Compound & Symmetry & System & Method & Remark & Result & experimental value \\
\hline
Al2BN2P & Imm2 & - & PBEsol & - & lowest zone-centre optic mode frequency (negative when imaginary) 243.5 cm-1 & - \\
Ga4NP2As & Pmm2 & - & PBEsol & - & ΔE$_{f}$ -0.26 eV/atom & - \\
Cd2GeO4 & I-42m & - & HSE06 & - & elastic stiffness constant C$_{13}$ 67.08 GPa; elastic stiffness constant C$_{33}$ 73.49 GPa; elastic stiffness constant C$_{44}$ 26.11 GPa; VRH Poisson's ratio 0.378; speed of sound (longitudinal, polycrystalline) 4.447 km/s; transverse wave speed c$_{T}$ in a polycrystalline solid 1.972 km/s & - \\
trigonal barium lead nitride (BaPb$_{2}$N$_{2}$) & P$\bar{3}$m1 & in the unit cell of BaCd$_{2}$N$_{2}$ & HSE06 & - & theoretical electronic band gap 0.52 eV & - \\
Hf2TeSeS8 & P-1 & - & r2SCAN+D3(BJ)+SOC & - & hole effective mass (harmonic mean over directions) 0.321 m_0 & - \\
monoclinic gallium niobium oxide (GaNbO$_{4}$) & C2/m & +1.5% equibiaxial strain in (001) & PET-MAD-S 1.6 (machine-learned potential) & - & elastic strain energy 5.686 meV atom⁻¹; direction-averaged in-plane stress σ$_{ip}$ (positive for tension) 4.775 GPa & - \\
rhombohedral Cd$_{2}$Zn$_{2}$S$_{3}$Te & R3m & -1% equibiaxial strain in (0001) & SG4 & without LO-TO splitting & ω$_{max}$(Γ) 329 cm-1 & - \\
K2SnSe3 & P-1 & -1% biaxial strain in the (001) plane & PBEsol & without LO-TO splitting & ω$_{max}$(Γ) 261 cm-1 & - \\
cubic TaWMoRu intermetallic & F$\bar{4}$3m & - & LDA & - & bulk modulus B 300 GPa & - \\
In3GaSe2S2 & R3m & -1.5% uniaxial strain along [11-20] & PET-OMat-S+D3(BJ) (machine-learned potential) & - & elastic strain energy 1.216 meV atom⁻¹; axial stress under uniaxial loading (tensile positive) -1.005 GPa & - \\
monoclinic barium vanadium oxide (Ba$_{2}$V$_{3}$O$_{9}$) & P2$_{1}$ & uniaxial strain ε = +1.5% along [001] & PBEsol & without LO-TO splitting & ω$_{max}$(Γ) 909 cm-1 & - \\
tetragonal RbSr$_{2}$Ca$_{3}$ intermetallic & P4/mmm & - & PBEsol & - & lowest zone-centre optic mode frequency (negative when imaginary) 33.41 cm-1; 300 K lattice-scattering resistivity in the basal plane 18.64 uOhm cm; phonon-limited resistivity along the c axis at 300 K 34.13 uOhm cm; electron-phonon coupling constant λ 0.125; electron MFP at 300 K 14.11 nm & - \\
MgCa2Pt2 & Immm & - & r2SCAN & - & electron-phonon coupling constant λ 0.218; electron MFP at 300 K 16.97 nm & - \\
BaAsH & R3m & - & PET-MAD-S 1.6 (machine-learned potential) & - & ΔE$_{f}$ -0.92 eV/atom & - \\
GaAlAs2 & P3m1 & - & r2SCAN & without LO-TO splitting & ω$_{max}$(Γ) 360 cm-1 & - \\
rhombohedral KNbO$_{3}$ & - & - & MS-PBEl & - & mean atomic volume 13.5 Å³ per atom & KNbO3 (P4mm): volume = 12.98 Å³/atom (diffraction) \\
hexagonal indium gallium aluminum oxide (In$_{2}$GaAlO$_{6}$) & P$\bar{6}$m2 & - & PBEsol & - & ΔE$_{f}$ -2.10 eV/atom & - \\
L12 TiCo$_{3}$ & - & +1.2% equibiaxial strain in (110) & PBEsol & - & magnetic moment per atom 0.65 μ_B/atom & - \\
hexagonal diamond Si & P6$_{3}$/mmc & -1% equibiaxial strain in (11$\bar{2}$0) & HSE06 & - & strain perpendicular to the (11$\bar{2}$0) plane 0.486 % & - \\
In2Al5As4Bi3 & R3m & -0.8% uniaxial strain along [1-100] & PBEsol & - & lowest zone-centre optic mode frequency (negative when imaginary) 15.76 cm-1 & - \\
triclinic InGa$_{3}$Te$_{4}$I$_{4}$ & P1 & - & rVV10 & - & mean atomic volume 36.7 Å³ per atom & - \\
tetragonal copper indium bromide (CuInBr$_{4}$) & I$\bar{4}$ & - & PET-OMAD-S+D3(BJ) (machine-learned potential) & without LO-TO splitting & ω$_{max}$(Γ) 221 cm-1 & - \\
NbIr & P4/mmm & -0.5% uniaxial strain along [100] & PET-OMAD-S (machine-learned potential) & - & mean atomic volume 15.5 Å³ per atom & unstrained NbIr (P4/mmm): volume = 15.67 Å³/atom (diffraction) \\
CsIO$_6$Si & P312 & - & r2SCAN & without LO-TO splitting & ω$_{max}$(Γ) 769 cm-1 & - \\
3R-MoSe$_{2}$ & R3m & -1.2% equibiaxial strain in (0001) & r2SCAN+D3(BJ) & - & elastic strain energy 4.453 meV atom⁻¹; direction-averaged in-plane stress σ$_{ip}$ (positive for tension) -2.824 GPa & - \\
tetragonal lithium barium copper oxide (LiBa$_{2}$CuO$_{4}$) & P4/mmm & - & PBEsol & - & bulk modulus B 91 GPa & - \\
MoSi2-type Cr$_{2}$Al & - & -0.8% equibiaxial strain in (110) & HSE06 & without LO-TO splitting & ω$_{max}$(Γ) 442 cm-1 & - \\
BeZn3S2Se2 & Cmm2 & -0.5% biaxial strain in the (001) plane & PBEsol & - & lowest zone-centre optic mode frequency (negative when imaginary) 77.70 cm-1; average high-frequency dielectric constant 6.460; long-wavelength index of refraction (isotropic average) 2.542 & - \\
orthorhombic strontium calcium titanium oxide (SrCaTi$_{2}$O$_{6}$) & Pmc2$_{1}$ & - & PBEsol & - & lowest zone-centre optic mode frequency (negative when imaginary) 72.26 cm-1; average high-frequency dielectric constant 6.110; long-wavelength index of refraction (isotropic average) 2.472 & - \\
CdI2-type SnSe$_{2}$ & - & uniaxial strain ε = +2.25% along [1$\bar{1}$00] & PET-MAD-S 1.6+D3(BJ) (machine-learned potential) & - & average lattice thermal conductivity at 300 K 4.974 W/mK; lattice thermal conductivity perpendicular to the c axis at 300 K 6.849 W/mK; c-axis lattice thermal conductivity at 300 K 1.223 W/mK; directionally averaged lattice thermal conductivity at 300 K without isotope scattering 5.051 W/mK & unstrained SnSe2 (P-3m1): thermal conductivity = 0.9 W/(m K) (single crystal, along c, 300 K, laser flash), thermal conductivity = 6.9 W/(m K) (single crystal, in the basal plane, 300 K, laser flash) \\
monoclinic Hg$_{2}$Ge$_{2}$P$_{3}$As & C2 & - & HSE06 & - & electron effective mass 0.04 m_0 & - \\
trigonal SrNiTeO$_{6}$ & P312 & - & SevenNet-0+D3(BJ) (machine-learned potential) & - & lowest zone-centre optic mode frequency (negative when imaginary) 91.24 cm-1 & - \\